Simulation summary

Sn<sub>2</sub>Si [No. 156] | DFT (PBE) | crystal density: 4.793 g/cm3 | average nearest-neighbor distance ⟨d<sub>NN</sub>⟩: 2.649 Å | unit cell dimension a: 4.400 Å | cell length c: 21.95 Å | avg. NN distance at the Sn site (4 neighbors): 2.773 Å
NaTaO<sub>3</sub> (sodium tantalum oxide) [No. 148] | PET-MAD-S 1.6+D3(BJ) (machine-learned potential) | atomic volume: 12.6 Å³/atom [observed: NaTaO3 (Pnma): volume 12.54 Å³/atom (diffraction)]
Sr<sub>2</sub>TiSnO<sub>6</sub> [No. 87], +3% uniaxial strain along [001] | rigid-ion Morse (force field) (remark: doubtful) | elastic strain energy: 6.204 meV atom⁻¹ | uniaxial normal stress (compression negative): 4.971 GPa
YCl3, sheet | DFT-LDA | IP: 8.48 eV
ZnAuInO4 [R3m], on the lattice of ZnAuGaO4 | PBE+D3 | calculated bandgap: 0.00 eV
Lu<sub>2</sub>PN [No. 123] | DFT (PBE) | formation energy per atom: -1.38 eV atom⁻¹
Al<sub>5</sub>Sb<sub>4</sub>Bi [No. 160] | r2SCAN+rVV10 (remark: doubtful: it includes the strain energy of another functional's geometry) | formation energy per atom: -0.17 eV atom⁻¹
ordered Sn<sub>2</sub>Ge<sub>0.5</sub>Si<sub>0.5</sub>O<sub>4</sub> [No. 156] | SevenNet-l3i5 (machine-learned potential) | wavenumber of the lowest-lying optical phonon at the Brillouin zone centre (negative if imaginary): -177.9 cm-1
SnCdO<sub>2</sub> [No. 11] | PBE+D3(BJ) | crystal density: 6.380 g/cm3 | average nearest-neighbor distance ⟨d<sub>NN</sub>⟩: 2.134 Å | unit cell dimension a: 5.083 Å | length of lattice vector b: 3.514 Å | cell length c: 7.791 Å | β angle of the conventional unit cell: 100.2 degrees
CaGe<sub>2</sub> (calcium digermanide) [No. 164] | DFT (PBE) | bulk modulus: 50 GPa
HfZr<sub>4</sub>NbN<sub>6</sub> [No. 8] | DFT (PBEsol) | atomic volume: 11.5 Å³/atom
WMoSe4 [P-6m2], +1.6% biaxial strain in the (0001) plane | GFN1-xTB (tight binding) | electron effective mass m*: 0.96 m_0